{"compound": "GaAl3As4", "space_group": "Pmm2", "method": "GGA-PBEsol", "lattice parameter along the a axis [Å]": 4.025, "cell length b [Å]": 8.050, "unit cell dimension c [Å]": 5.675, "crystallographic density Dx [g/cm^3]": 4.067, "nearest-neighbor distance averaged over all atoms [Å]": 2.461}
{"compound": "Cd2Zn3S5", "space_group": "R3m", "system": "(11-20) in-plane biaxial strain of -1%", "method": "WC", "calculated energy band gap [eV]": 1.5}
{"compound": "RhIrO4", "space_group": "Cmmm", "method": "MACE-MPA-0 (machine-learned potential)", "formation energy per atom [eV per atom]": -1.0}
{"compound": "Al3As2Sb", "space_group": "P3m1", "system": "(0001) in-plane biaxial strain of -1%", "method": "GGA-PBEsol", "lowest ω_opt(Γ) (< 0 if imaginary) [cm-1]": 34.69}
{"compound": "Sc2In", "space_group": "P6_3/mmc", "system": "(11-20) in-plane biaxial strain of -0.5%", "method": "MACE-MPA-0 (machine-learned potential)", "mean atomic volume [Å^3/atom]": 23}
{"compound": "SnSiSe4", "space_group": "C2", "method": "GGA-PBEsol", "calculated min. direct gap [eV]": 0.951}
{"compound": "TiSiO4", "space_group": "Cmmm", "system": "(001) in-plane biaxial strain of -1%", "method": "MACE-MPA-0+D3(BJ) (machine-learned potential)", "remark": "without LO-TO splitting", "ω_max(Γ) [cm-1]": 872}
{"compound": "enargite Cu3AsS4", "system": "(001) in-plane biaxial strain of +1.5%", "method": "GGA-PBEsol", "E_strain [meV per atom]": 3.895, "avg. in-plane stress (+ = tension) [GPa]": 2.402}
{"compound": "PtS2", "space_group": "P-3m1", "system": "-1.5% uniaxial strain along [11-20], other dimensions held", "method": "PBE+D3(BJ)", "remark": "without LO-TO splitting", "ω_max(Γ) [cm-1]": 336, "measured": "PtS2 (P-3m1): highest zone-centre phonon 343 cm⁻¹ (film, Raman)"}
{"compound": "Hf4Se3S5", "system": "sheet, +2.4% biaxial strain in its plane", "method": "GGA-PBEsol", "average in-plane stress (tensile positive) [N/m]": 2.055}
{"compound": "Cd4SiS6", "space_group": "Cc", "system": "+3.6% shear strain between [010] and [100]", "method": "SevenNet-0 (machine-learned potential)", "E_strain [meV per atom]": 1.407, "τ_shear [GPa]": 0.516}
{"compound": "InGaP2", "space_group": "P3m1", "system": "uniaxial strain ∥ [0001]: +1%", "method": "GFN1-xTB (tight binding)", "mean atomic volume [Å^3/atom]": 24}
{"compound": "GaAlAsSb", "space_group": "P3m1", "system": "under +3.6% shear between [1-100] and [0001]", "method": "PET-OMAD-S (machine-learned potential)", "E_strain [meV per atom]": 2.740, "τ_shear [GPa]": 0.939}
{"compound": "SnC2O6", "space_group": "C2", "method": "SevenNet-0 (machine-learned potential)", "remark": "without LO-TO splitting", "ω_max(Γ) [cm-1]": 1092}
{"compound": "Pb5Ge11", "space_group": "P3m1", "method": "LDA", "D(E) averaged from about 0.4 eV below to about 0.4 eV above EF [states/eV per atom]": 0.163, "Hill shear modulus [GPa]": 32.02, "aggregate Young's modulus Y (VRH) [GPa]": 80.32, "stiffness matrix element C11 [GPa]": 98.33, "stiffness matrix element C12 [GPa]": 34.69, "stiffness matrix element C13 [GPa]": 26.15}
{"compound": "Mg2PdZn", "space_group": "P4/mmm", "system": "uniaxial strain ∥ [110]: -2%", "method": "GGA-PBEsol", "mean atomic volume [Å^3/atom]": 16}
{"compound": "Co3Cu3Sn2", "space_group": "Pmm2", "method": "GGA-PBEsol", "net spin moment [μ_B/atom]": 0.2}
{"compound": "Nb2MoRu9", "space_group": "P4/mmm", "system": "at 4 GPa", "method": "GGA-PBEsol", "D(E) averaged from about 0.4 eV below to about 0.4 eV above EF [states/eV per atom]": 1.021}
{"compound": "La5YO9", "space_group": "P3m1", "system": "(0001) in-plane biaxial strain of +1.2%", "method": "GGA-PBE", "lattice parameter along the a axis [Å]": 3.945, "unit cell dimension c [Å]": 18.13, "crystallographic density Dx [g/cm^3]": 6.301, "nearest-neighbor distance averaged over all atoms [Å]": 2.415, "shortest center-to-vertex distance in the La coordination polyhedron [Å]": 2.361, "longest center-to-vertex distance in the La coordination polyhedron [Å]": 2.708}
{"compound": "HfTiSi4", "space_group": "F222", "system": "at a pressure of 7.5 GPa", "method": "GGA-PBEsol", "calculated energy band gap [eV]": 0.0}
{"compound": "Mn2NiGaN", "space_group": "P4/mmm", "method": "GGA-PBEsol", "D(E) averaged from about 0.2 eV below to about 0.2 eV above EF [states/eV per atom]": 0.570, "near-EF spin polarization [%]": -0.34, "maximum site-projected spin moment [Bohr magnetons]": 1.606}
{"compound": "SnZnSeTe", "space_group": "R3m", "method": "LDA", "D(E) averaged from about 0.2 eV below to about 0.2 eV above EF [states/eV per atom]": 0.220, "mean Fermi speed [10⁵ m/s]": 6.370}
{"compound": "Zr4HfO10", "space_group": "R-3m", "method": "HSEsol", "calculated min. direct gap [eV]": 5.328}
{"compound": "Sn4C3Ge", "space_group": "P3m1", "method": "rev-vdW-DF2", "D(E) averaged from about 0.2 eV below to about 0.2 eV above EF [states/eV per atom]": 0.237}
{"compound": "PtSTe", "space_group": "R3m", "method": "PBE+D3(BJ)", "remark": "without LO-TO splitting", "ω_max(Γ) [cm-1]": 220}
{"compound": "Mn3AuZn4", "space_group": "Cmmm", "method": "LAK", "net spin moment [μ_B/atom]": 1.3}
{"compound": "ZrSiO4", "space_group": "P4/nbm", "method": "GGA-PBEsol", "remark": "doubtful", "conduction-band effective mass [m0]": 1.94}
{"compound": "In4AlAs2Sb3", "space_group": "R3m", "method": "PET-OMAD-S+D3(BJ) (machine-learned potential)", "lowest ω_opt(Γ) (< 0 if imaginary) [cm-1]": 26.03}
{"compound": "InGaTe3", "system": "two-dimensional crystal", "method": "GGA-PBE", "remark": "doubtful", "ionization potential [eV]": 5.4}
{"compound": "NbTiMoN3", "space_group": "Amm2", "system": "+1.6% biaxial strain in the (001) plane, other dimensions held", "method": "r²SCAN", "nearest-neighbor distance averaged over all atoms [Å]": 2.187, "shortest center-to-vertex distance in the Nb coordination polyhedron [Å]": 2.195, "longest center-to-vertex distance in the Nb coordination polyhedron [Å]": 2.226}
{"compound": "ZrHfSiGe", "space_group": "Pm", "method": "RPBE", "mean atomic volume [Å^3/atom]": 19}
{"compound": "WMoTe4", "space_group": "P-3m1", "method": "rev-vdW-DF2", "lattice parameter along the a axis [Å]": 3.535, "unit cell dimension c [Å]": 28.17, "crystallographic density Dx [g/cm^3]": 8.607, "nearest-neighbor distance averaged over all atoms [Å]": 2.734}